Compound & Space group & Case & experiment & Functional & Remark & Result \\
\hline
ZrNiSi & P4/nmm & - & - & GGA-PBEsol & - & DOS within ~0.2 eV of E$_F$ 0.585 states/eV per atom; Hill shear modulus 95.11 GPa; Young's modulus (Voigt–Reuss–Hill average) 240.3 GPa; elastic constant C$_{11}$ 269.9 GPa; elastic constant C$_{12}$ 102.5 GPa; elastic constant C$_{13}$ 119.0 GPa \\
La$_2$AgAuIn$_2$Ga$_4$ & C2 & +0.8% biaxial strain in the (001) plane & - & HSE & - & DOS within ~0.2 eV of E$_F$ 0.209 states/eV per atom; elastic strain energy 1.417 meV/atom; avg. in-plane stress (+ = tension) 1.173 GPa \\
B19 MoRh & Pmma & - & - & r²SCAN & without LO-TO splitting & highest optical phonon frequency at Γ 218 cm^-1 \\
CaTiF$_5$ & C2/c & - & - & HSE & - & ΔE$_f$ -3.86 eV/atom \\
Cs$_2$NiO$_2$ & I4/mmm & - & - & HSE & - & computed band gap E$_g$ 3.91 eV \\
Ta$_8$AlGaGe$_2$ & P422 & - & - & LDA & doubtful: it includes the strain energy of another functional's geometry & ΔH$_{mix}$ relative to Ta$_4$AlGe (I422) and Ta$_4$GaGe (I422) -0.085 meV/atom \\
BaZnSi & P6$_3$/mmc & - & - & TM & - & DOS within ~0.2 eV of E$_F$ 0.322 states/eV per atom \\
TiPdGe & P-6m2 & - & TiPdGe (P-62m): volume 15.52 Å³/atom (293 K, diffraction) & OFR2 & - & mean atomic volume 15.1 Å³ per atom \\
InAl3PSb3 & R3m & on the lattice of GaAl3PSb3 & - & PET-MAD-S 1.6 (machine-learned potential) & - & softest optical mode frequency at q = 0 (negative if unstable) 35.27 cm^-1 \\
CoAuCu & P3m1 & - & - & r²SCAN & - & softest optical mode frequency at q = 0 (negative if unstable) 67.03 cm^-1 \\
AgMn2TlTe4 & I-42m & - & - & LDA & - & CBM effective mass 0.58 m_e \\
Sc$_6$Ir$_3$NiPd$_2$ & Cmmm & - & - & LDA & doubtful: it includes the strain energy of another functional's geometry & ΔH$_{mix}$ relative to Sc$_2$IrPd (P4/mmm) and Sc$_2$IrNi (P4/mmm) 6.652 meV/atom \\
Be$_4$Se$_3$S & I4mm & - & - & HSE06+BSE & - & index of refraction n at a wavelength of 589 nm accounting for electron-hole attraction 2.482 \\
RuZnGaAl & F-43m & - & - & GGA-PBEsol & - & DOS within ~0.2 eV of E$_F$ 0.527 states/eV per atom; average Fermi velocity 5.544 10⁵ m/s; unscreened plasma energy averaged over polarisation directions 6.021 eV; directionally averaged resistivity–mean free path product 8.739 10⁻¹⁶ Ω m² \\
BiSeBr & P2$_1$/m & +1.12% shear strain between [010] and [100] & - & HSE06+D3 & - & average nearest-neighbor distance ⟨d$_{NN}$⟩ 2.888 Å; shortest Br–X distance (X in the first shell) 3.059 Å; maximum distance from Br to its first-shell neighbors 3.101 Å \\
chalcopyrite CuInTe$_2$ & - & - & band gap 0.95 eV & PBEsol+U & - & computed band gap E$_g$ 0.25 eV \\